Simulation summary

| Formula | Space group | System | Functional | Remark | Result | observed |
|---|---|---|---|---|---|---|
| Ag8CuNi | Cmmm | biaxial ε∥ = +3%, (001) plane | EAM (force field) | - | mean atomic volume 16.5 Å^3/atom | - |
| SrLaPSe | R3m | +1.6% biaxial strain in the (0001) plane | PBEsol | doubtful | static εr 20.5 | - |
| La3LuP3Sb3Y2 | Cm | - | r²SCAN | - | DOS within ~0.4 eV of EF 0.141 states/eV per atom | - |
| BN4SbSi | R3 | - | HSE06 | - | mean atomic volume 14.5 Å^3/atom | - |
| BaScAgTe3 | Cmcm | - | PET-MAD-S 1.6 (machine-learned potential) | - | formation energy from the elements -1.38 eV atom⁻¹ | - |
| B20 nickel monosilicide | - | -2.4% [111] uniaxial strain | r²SCAN | without LO-TO splitting | highest phonon wavenumber at q = 0 (without LO–TO splitting) 401 cm⁻¹ | NiSi (Pnma): highest zone-centre phonon 398 cm⁻¹ (film, Raman scattering at room temperature) |
| NaRbSb2Zn2 | P-3m1 | - | GAM | - | min. optical phonon freq. at Γ (imag. as negative) 43.10 cm⁻¹ | - |
| BiKMg | P4/nmm | - | r²SCAN | - | mean atomic volume 33.7 Å^3/atom | - |